How well do first-principles methods describe Nd3GaO6 (Cmc21)?

Volume: calculated: r²SCAN 14.94 Å³/atom; HSE 14.89 Å³/atom; HSE06+D3 14.52 Å³/atom; r²SCANh 14.87 Å³/atom | experiment: 14.77 Å³/atom (diffraction)